Simulation summary

## K3SeF [Pnma], (121) surface
DFT (r2SCAN) results
E<sub>surf</sub>: 0.28 J m⁻²

## NiBe3 [I4/mmm], (101) surface, no spin
DFT (r2SCAN) results
E<sub>surf</sub>: 2.47 J m⁻²

## In2Tl2K2RbI7 [R-3m, rhombohedral], H interstitial defect
r2SCAN, against HSE06's band edges results
donor level below the CBM: 1.45 eV
deepest defect transition level, from the nearer of the VBM and CBM: 1.45 eV
defect acceptor level above the valence band edge: 1.46 eV

## cubic NiFeZr<sub>4</sub>Ru<sub>3</sub>Te<sub>4</sub> [P-43m, No. 215]
r2SCAN+rVV10 results
atomic volume: 18.7 Å³/atom

## triclinic Cs<sub>2</sub>CuAlCl<sub>5</sub>F [P-1, No. 2]
DFT (r2SCAN) results
crystallographic density D<sub>x</sub>: 2.78 g/cc
decomposition energy ΔE<sub>d</sub> (compound minus competing phases): 52 meV atom⁻¹
cohesive energy: 3.66 eV atom⁻¹

## rhombohedral AgInF<sub>6</sub> [R-3, No. 148]
r2SCAN+rVV10 results
total magnetic moment per atom: 0.00 μB per atom

## triclinic LiGdHg<sub>10</sub>Se<sub>4</sub>S<sub>8</sub> [P1, No. 1]
r2SCAN+rVV10 results
crystallographic density D<sub>x</sub>: 7.39 g/cc
decomposition energy ΔE<sub>d</sub> (compound minus competing phases): 78 meV atom⁻¹
cohesive energy: 2.51 eV atom⁻¹

## CuAl2-type dimanganese boride
DFT (r2SCAN) results
atomic volume: 9.2 Å³/atom
measured: volume = 9.29 Å³/atom (diffraction)